Calculated properties

Compound & Symmetry & Functional & Remark & Formation enthalpy [eV per atom] & lab value \\
\hline
trigonal ordered Hg0.5Zn0.5Se0.5Te0.5 & P3m1 & LDA & - & -0.2 & - \\
tetragonal InTe & I4/mcm & PBE & - & -0.3 & formation enthalpy = -71.2 kJ/mol (298.15 K, direct synthesis in a calorimetric bomb) \\
TiO & P-62m & SCAN & doubtful: it includes the strain energy of another functional's geometry & -2.9 & TiO (cubic, Fm-3m): formation enthalpy = -519.7 kJ/mol (298 K) \\
tetragonal FeTiLa2O6 & P4/mmm & PBEsol & - & -2.9 & - \\
tetragonal NiSe & P4/nmm & SevenNet-0 (machine-learned potential) & doubtful: it includes the strain energy of another functional's geometry & -0.2 & NiSe (phase not stated): formation enthalpy = -14.1 kcal/mol, or -0.306 eV/atom (298 K) \\
rhombohedral ordered Zn3Sb1.5As0.5 & R-3m & MACE-MPA-0 (machine-learned potential) & - & 0.1 & - \\
rhombohedral PdPtNa4F12 & R-3m & SCAN & doubtful: it includes the strain energy of another functional's geometry & -2.2 & - \\
hexagonal MoZrN2 & P-6m2 & PBEsol & - & -1.1 & - \\
orthorhombic MoCr2O9 & Cmmm & LDA & doubtful: it includes the strain energy of another functional's geometry & -1.8 & - \\
trigonal Bi2Ca2Ba & P-3m1 & PBEsol & - & -0.9 & - \\
tetragonal Ca4CBr4 & I4/mmm & PBEsol & - & -1.4 & - \\
monoclinic ordered Sn0.2Ge0.2Si0.6 & Cm & PBEsol & - & 0.1 & - \\